Calculated properties

According to r2SCAN, Zr3BTe in Cmcm has a shear modulus μ of 74.4 GPa, an elastic modulus of 186 GPa, a transverse contraction ratio of 0.25, a ρ_calc of 7.00 g/cm3, a bulk modulus B of 120 GPa and a universal anisotropy factor AU of 0.51.

According to r2SCAN, Cu2 Pt9 Ti1 in #123 has a bulk modulus of 247 GPa.

According to r2SCAN, Hf1 Mg1 Ni2 in #225 has an optical dielectric constant (real part, 633 nm) of 1.6 and an imaginary part of the dielectric function at 633 nm of 9.7.

At the r2SCAN level, BaMgAg2 in Pmmn shows an elastic stiffness constant C44 of 9.1 GPa, an elastic stiffness constant C55 of 12.3 GPa and an elastic stiffness constant C66 of 17.3 GPa.

According to r2SCAN, Al1 In1 Si2 Sr3 in #44 has a distance between the nearest aluminum and silicon atoms of 2.52 Å, a distance between the nearest indium and silicon atoms of 2.65 Å, a distance between the nearest strontium and silicon atoms of 3.30 Å and a distance between the nearest strontium and aluminum atoms of 3.31 Å.

At the r2SCAN level, Ba1 F6 O4 Zr3 in #225 shows a pressure derivative of the band gap of 22.8 meV/GPa, a calculated V(dE_g/dV) of -3.81 eV, a calculated dE_g^dir/d ln V of -3.95 eV and a bulk modulus B of 167 GPa.

According to r2SCAN, Ce1 Mg1 Tl1 in #189 has a bulk modulus of 51 GPa.

According to r2SCAN, Co2 Ga1 Ti1 in #123 has a total magnetic moment per atom of 0.25 μ_B/atom. Experimentally, Co2 Ga1 Ti1 (Fm-3m) has a saturation moment per atom of 0.1875 μB.

According to r2SCAN+rVV10, Ag2 Ba1 Se2 Si1 Te2 in #5 has an elastic stiffness constant C46 of -1.5 GPa.

At the r2SCAN+U level, KCe2Cl4F3 in Cmmm shows a site-projected magnetic moment of Ce of 0.94 μ_B.

At the r2SCAN level, Al1 La2 Zn1 in #225 shows an E_f of -0.35 eV per atom.

According to r2SCAN+rVV10, K3 Mg2 Se6 U1 in #12 has an E_f of -1.50 eV per atom.

According to r2SCAN+rVV10, K8Sb2Po in Immm has an a-axis hole effective mass of 1.5 m₀, an effective hole mass along the crystallographic c axis of 8.6 m₀ and a mh* (∥ b) of 9.0 m₀.

According to HSE06, Br1 Cu1 Te2 in #14 has a calculated bandgap of 1.29 eV. When it is measured, the optical gap is 1.2 eV (single crystal, 298 K, spectral reflectance).

According to r2SCAN, TiPt2Au in Pmmn has a PDOS(EF) of titanium 3d orbitals per eV per atom of Ti of 0.68, a PDOS(EF) of platinum 5d orbitals per eV per atom of Pt of 0.20 and a PDOS(EF) of gold 5d orbitals per eV per atom of Au of 0.10.

At the r2SCAN level, Ru2 Ta1 V1 in #123 shows an absorption cross section per unit volume of a small sphere in water from 400 to 700 nm of 7.3 μm²/μm³ and an absorption cross section per unit volume of a small sphere in water from 700 to 1350 nm of 3.5 μm²/μm³.

At the r2SCAN+rVV10 level, Cu1 K2 Mn1 Se4 in #70 shows a total magnetic moment per atom of 0.25 μ_B/atom.

At the r2SCAN+rVV10 level, C14H16CuN8O10 in #2 shows a valence-band effective DOS at 300 K of 2.4e+20 per cm³, an energy separation to the next valence band of the same spin of 0.85 eV and a ΔE to VB top of opposite spin of 0.19 eV.

According to r2SCAN, Au1 Ga1 La1 Zn2 in #44 has a DOS at the Fermi level (SOC included) of 0.54 per eV per atom.

According to r2SCAN+rVV10, C7HClKNO4 in #14 has an energy above the convex hull of 339 meV atom⁻¹, a cohesive energy (E_coh) of 5.55 eV per atom and a ρ_calc of 2.01 g/cm3.

According to r2SCAN, Pt1 Rh2 Sb1 in #123 has a plasma frequency of 3.37 eV, a vF,rms of 3.15 ×10⁵ m/s, a ρ0 × λ of 14.5 ×10⁻¹⁶ Ω m², an ωp,min of 3.23 eV, a largest principal plasma frequency of 3.44 eV and a product of bulk resistivity and mean free path (ρ0λ) along the optimal axis of 13.9 ×10⁻¹⁶ Ω m².

At the r2SCAN+rVV10 level, C5H9FN2O3 in #19 shows an E_f of -0.61 eV per atom.

According to r2SCAN, Nb6 Pd1 W1 in #139 (remark: metallic, and in good metals electrons carry most of the heat) has a Wiedemann–Franz estimate of κe at T = 300 K of 32 W/m-K, a bulk-to-shear modulus ratio of 3.15, a longitudinal sound velocity vL of 5.28 km s⁻¹, a shear-wave speed cs of 2.49 km s⁻¹, a mean sound speed of 2.80 km s⁻¹, a Debye characteristic temperature of 322 K and a minimum lattice thermal conductivity of 0.85 W/m-K.

At the r2SCAN level, Ca1 Fe1 Ge1 in #129 shows a volume per atom of 20.1 A^3/atom.

According to r2SCAN, Ag1 Cu5 Y6 in #65 has a hyperbolic window width of 0.00 eV and a ⟨ε2^inter⟩ (800–2500 nm) of 29.

According to r2SCAN, Ag1 O4 Y2 in #139 has a PDOS(EF) of yttrium 4d orbitals per eV per atom of Y of 0.003, a PDOS(EF) of silver 4d orbitals per eV per atom of Ag of 0.21 and a PDOS(EF) of oxygen 2p orbitals per eV per atom of O of 0.056.

According to r2SCAN+rVV10, C8H13N2O5P in #7 has an elastic stiffness constant C11 of 30.3 GPa, an elastic stiffness constant C12 of 13.9 GPa, an elastic stiffness constant C13 of 7.3 GPa, an elastic stiffness constant C22 of 31.0 GPa, an elastic stiffness constant C23 of 10.6 GPa and an elastic stiffness constant C33 of 24.8 GPa.

At the r2SCAN level, Ni3 Pt2 Ti4 in #12 shows a maximum sphere-projected spin moment of 0.53 μ_B.

At the r2SCAN level, Mg1 O5 Sn2 in #63 shows a Mg-site Vzz of 1.22 ×10²¹ V/m², an asymmetry parameter η of the Mg EFG tensor of 0.07, a magnitude of the Mg quadrupole coupling constant of 5.86 MHz, a highest NQR transition frequency for Mg of 1.76 MHz, a Sn-site Vzz of -5.21 ×10²¹ V/m² and an asymmetry parameter η of the Sn EFG tensor of 0.57.

According to r2SCAN, Cu2 Fe1 Ga1 in #123 has an elastic stiffness constant C11 of 195 GPa, an elastic stiffness constant C12 of 114 GPa, an elastic stiffness constant C13 of 118 GPa, an elastic stiffness constant C33 of 220 GPa, an elastic stiffness constant C44 of 87.2 GPa and an elastic stiffness constant C66 of 81.2 GPa.

At the r2SCAN level, Cr1 Fe1 Pd6 in #123 shows a volume scaling exponent of the magnetic moment of 0.48 and a bulk modulus B of 173 GPa.

At the r2SCAN+rVV10 shifted to the HSE06 gap level, C20H18N4O12S2 in #2 shows a direct-transition absorption onset at α = 1 × 10⁴ cm⁻¹ of 3.94 eV, a calculated offset of the absorption onset above the band gap of 0.47 eV, a direct-transition absorption onset at α = 10 × 10⁴ cm⁻¹ of 3.98 eV, an absorption coefficient at 589 nm from direct transitions of 0.00 per μm and an ideal solar cell efficiency for a 0.5 μm thick absorber with direct absorption only of 0.2 %.